Computed values

| compound | space group | functional | remark | result | observed |
|---|---|---|---|---|---|
| ZrBr3 | No. 193 | optB88-vdW//rev-vdW-DF2 | not checked against measurements; has imaginary modes; open d shells are described poorly without a U | ΔHf (from solid Zr and Br₂ gas) -1.72 eV per atom | - |
| Mo2C | No. 60 | r2SCAN+rVV10 on rescaled r2SCAN geometries | - | ΔHf -0.17 eV per atom | formation enthalpy -52.3 kJ/mol (orthorhombic, 298 K) |
| MoOBr4 | No. 2 | optB88-vdW//rev-vdW-DF2 | not checked against measurements; has imaginary modes | ΔHf (from solid Mo and O₂ gas and Br₂ gas) -1.10 eV per atom | - |
| PtI4 | No. 61 | RPBE//rev-vdW-DF2 | not checked against measurements | ΔHf (from solid Pt and I₂ gas) -0.11 eV per atom | - |
| Ir3Si | No. 140 | RPBE//rev-vdW-DF2 | - | ΔHf -0.37 eV per atom | formation enthalpy -36.7 kcal/mol, or -0.398 eV/atom (298 K) |
| MoB | No. 141 | optB88-vdW//rev-vdW-DF2 | not checked against measurements | ΔHf -0.45 eV per atom | formation enthalpy -104 kJ/mol, or -0.538 eV per atom (at 298 K) |
| AlOs | No. 221 | PBEsol on rescaled r2SCAN geometries | - | ΔHf -0.37 eV per atom | formation enthalpy -77 kJ/mol (powder, direct synthesis calorimetry) |
| Al2Cu | No. 140 | PBEsol on r2SCAN geometries | - | ΔHf -0.17 eV per atom | formation enthalpy -40.2 kJ/mol (θ) |
| AlNi | No. 221 | r2SCAN+rVV10 on rescaled r2SCAN geometries | - | ΔHf -0.69 eV per atom | formation enthalpy -28.1 kcal/mol, or -0.609 eV/atom (298 K) |
| Nb7P4 | C2/m | r2SCAN+rVV10//rev-vdW-DF2 | not checked against measurements | ΔHf (from solid Nb and black phosphorus) -0.99 eV per atom | - |
| D022 TaAl3 | - | optB88-vdW//rev-vdW-DF2 | - | ΔHf -0.32 eV per atom | formation enthalpy -26.1 kcal/mol (298 K) |
| Ti5Si4 | No. 92 | rev-vdW-DF2 | - | ΔHf -0.79 eV per atom | formation enthalpy -683 kJ/mol (mass spectrometry) |
| fluorite-type ScH2 | - | r2SCAN+rVV10//rev-vdW-DF2 | not checked against measurements; counts from a magnetic state of an element, which rev-vdW-DF2 finds nonmagnetic | ΔHf -0.78 eV per atom | formation enthalpy -208 kJ/mol |
| Pd2N | No. 58 | RPBE//rev-vdW-DF2 | not checked against measurements; counts from a falsely ferromagnetic state of an element; has imaginary modes | ΔHf 0.74 eV per atom | - |
| Hf2Al | I4/mcm | rev-vdW-DF2 | - | ΔHf -0.26 eV per atom | - |
| TaN | No. 189 | PBEsol on r2SCAN geometries | - | ΔHf -1.34 eV per atom | TaN (phase not stated): formation enthalpy -252.3 kJ/mol (298 K) |
| NiAs-type VP | - | RPBE//rev-vdW-DF2 | not checked against measurements | ΔHf (from solid V and black phosphorus) -0.82 eV per atom | - |
| ZrF4 | No. 14 | optB88-vdW//rev-vdW-DF2 | not checked against measurements | ΔHf -3.94 eV per atom | ZrF4 (monoclinic, C2/c): formation enthalpy -1911.3 kJ/mol (298 K) |
| Ti7Br16 | No. 58 | optB88-vdW//rev-vdW-DF2 | not checked against measurements; has imaginary modes; open d shells are described poorly without a U | ΔHf (from solid Ti and Br₂ gas) -1.50 eV per atom | - |
| IrF3 | No. 167 | rev-vdW-DF2 | not checked against measurements | ΔHf -1.34 eV per atom | formation enthalpy -1013 kJ/mol for Ir2F6 (0 K) |
| NiSi | No. 62 | DFT (r2SCAN) | - | ΔHf -0.47 eV per atom | formation enthalpy -89.6 kJ/mol (298 K) |
| ZrCl | No. 166 | r2SCAN+rVV10//rev-vdW-DF2 | not checked against measurements | ΔHf -1.59 eV per atom | formation enthalpy -63 kcal/mol (single crystal, 298.15 K) |
| Nb3Cl8 | No. 164 | RPBE//rev-vdW-DF2 | not checked against measurements; open d shells are described poorly without a U | ΔHf -1.20 eV per atom | formation enthalpy -1610 kJ/mol (Nb3Cl8 type) |
| Hf3P | No. 86 | r2SCAN+rVV10//rev-vdW-DF2 | not checked against measurements | ΔHf (from solid Hf and black phosphorus) -0.88 eV per atom | - |